| compound | symmetry | experiment | functional | remark | atomic volume [Å³/atom] |
|---|---|---|---|---|---|
| tetragonal Ta5Sb4 | I4/m, tetragonal | volume = 20.62 Å³/atom (293 K, diffraction) | r2SCAN meta-GGA | - | 21.1 |
| tetragonal La3W2N6 | I4/mmm, tetragonal | - | r2SCAN meta-GGA | - | 14.6 |
| tetragonal Mn4Co3Ni | I4/mmm, tetragonal | - | DFT (PBEsol) | - | 11.3 |
| rock-salt strontium monoselenide | Fm-3m, cubic | volume = 30.23 Å³/atom (diffraction) | DFT-LDA | - | 28.7 |
| PdAg8 | I4/mmm | - | EAM (force field) | - | 16.8 |
| Ca3CuGa3Sn2 | P-62m | - | DFT (PBEsol) | - | 22.1 |
| triclinic W2Ru3Ni | P1, triclinic | - | HSE06 hybrid DFT | - | 13.8 |
| β-platinum(IV) oxide | Pnnm, orthorhombic | - | DFT (PBEsol) | - | 10.6 |
| orthorhombic Ca2IrO4 | Cmmm, orthorhombic | Ca2IrO4 (P-62m): volume = 11.70 Å³/atom (diffraction) | r2SCAN meta-GGA | - | 14.3 |
| trirutile zinc tantalate | - | ZnTa2O6 (Pbcn): volume = 11.32 Å³/atom (diffraction) | PET-OMat-S (machine-learned potential) | - | 11.9 |
| orthorhombic Ca3HfTi2Ir3Ga3 | Imm2, orthorhombic | - | r2SCAN meta-GGA | - | 17.0 |
| orthorhombic Sc2AgCd | Pmma, orthorhombic | - | r2SCAN meta-GGA | - | 20.9 |
| tetragonal ScHfIr2 | P4/mmm, tetragonal | - | PET-MAD-S 1.6 (machine-learned potential) | - | 17.2 |
| hexagonal Nb4C2SiGe | P-6m2, hexagonal | - | PET-OMAD-S (machine-learned potential) | - | 13.9 |
| triclinic CuInSeS | P1, triclinic | - | r2SCAN meta-GGA | - | 22.9 |
| monoclinic Au6In2Sn | C2/m, monoclinic | - | vdW-DF3-opt1 | - | 19.4 |
| tetragonal NbMoAl2 | P4mm, tetragonal | - | DFT-LDA | - | 15.8 |
| Sn2PtS4Se2 | Cm | - | HSE06+D3 | - | 23.0 |
| hexagonal Ti3Cu2In3 | P-62m, hexagonal | - | HISS | doubtful | 17.6 |
| monoclinic Ir7Rh3 | C2/m, monoclinic | - | DFT (PBEsol) | - | 13.9 |
| orthorhombic Hf8SbAs3 | Amm2, orthorhombic | - | DFT (PBEsol) | - | 19.4 |
| rhombohedral HgMgTe2 | R3m, rhombohedral | - | r2SCAN meta-GGA | - | 34.6 |
| triclinic MgAuInTe3 | P1, triclinic | - | r2SCAN meta-GGA | - | 33.5 |
| monoclinic GaAlPSb | Cm, monoclinic | - | HSE06 hybrid DFT | - | 24.5 |
| monoclinic PdAgO2 | C2/m, monoclinic | - | r2SCAN meta-GGA | - | 13.6 |
| triclinic Zn4Sn3GeN8 | P1, triclinic | - | DFT (PBEsol) | - | 12.9 |
| tetragonal BaMg2AgSi | I4mm, tetragonal | - | r2SCAN+SOC | - | 25.2 |
| cubic Fe9S8 | Fm-3m, cubic | - | DFT (PBEsol) | doubtful | 13.4 |
| orthorhombic Rb2ZnGe | Cmcm, orthorhombic | - | r2SCAN meta-GGA | - | 34.6 |
| rhombohedral lanthanum(III) sulfide | R-3c, rhombohedral | La2S3 (Pnma): volume = 25.78 Å³/atom (diffraction) | r2SCAN meta-GGA | - | 29.7 |
| TiCoAl | P63/mmc | - | SevenNet-l3i5 (machine-learned potential) | - | 13.4 |
| monoclinic TiAgAl5 | Cm, monoclinic | - | MACE-MPA-0 (machine-learned potential) | - | 16.6 |